Simulation summary

1. germane (GeH4) (C2/c), at 2 GPa: HSE06+D3(BJ) calculated Eg (direct) 6.890 eV
2. Ni8N (Fm-3m), no spin: TASK average DOS within approximately ±0.2 eV of the Fermi level 1.390 states/eV per atom
3. ordered Sn0.375Ge0.625Te (Cm): PET-MAD-S 1.6 (machine-learned potential) (remark: without LO-TO splitting) maximum zone-center phonon frequency (no LO-TO splitting) 171 cm^-1
4. Co1 Cu4 Pt5 (P4/mmm): DFT-LDA magnetic moment 0.26 μ_B/atom
5. Ru8 Si1 (I4/mmm): HSEsol volume per atom 13.0 Å^3/atom
6. B2 ScRu: r2SCAN meta-GGA volume per atom 16.4 Å^3/atom [measured: volume = 16.43 Å³/atom (diffraction)]
7. LiYbAu2P2 (P-3m1): DFT (PBEsol) heat of formation -0.70 eV atom⁻¹
8. Ge2 Hf2 Si1 Ti3 Zr1 (Amm2), on the lattice of ZrNb2Ti3Ge2Si: r2SCAN meta-GGA average nearest-neighbor distance ⟨dNN⟩ 2.623 Å, mean Hf-site bond distance (CN = 11) 2.922 Å
9. Mn3Pt (P-4m2): MACE-MPA-0 (machine-learned potential) (remark: doubtful) volume per atom 13.5 Å^3/atom [measured: Mn3Pt (Pm-3m): volume = 14.08 Å³/atom (diffraction)]
10. Al2 S2 Se3 (Cm), on the lattice of Ga2Se3S2: HSE06 hybrid DFT calculated VBM–CBM gap 2.74 eV
11. Mg2ZnHgTe4 (Amm2): PET-MAD-S 1.6 (machine-learned potential) heat of formation -0.74 eV atom⁻¹
12. C7H5NO5 (P-1), -1.6% biaxial strain in the (100) plane: HSE06+D3 longest C bond length in the first coordination shell 1.463 Å, strain perpendicular to the (100) plane 2.245 %
13. Au2 Mn1 (I4/mmm): PBEsol+DMFT maximum long-time d-shell magnetic moment in the paramagnetic phase 3.901 μ_B, maximum short-time (τ = 0) d-shell moment 3.988 μ_B
14. Cl6 Cu2 In1 Tl1 (R-3), -1.5% uniaxial strain along [11-20]: HSE06 hybrid DFT calculated VBM–CBM gap 2.89 eV
15. Co1 Pt1 Si2 Sr2 (P-4m2), -0.8% biaxial strain in the (001) plane: HSE06 hybrid DFT calculated VBM–CBM gap 0.00 eV
16. Li3MoO3H3 (R3): DD-RSH-CAM calculated VBM–CBM gap 5.32 eV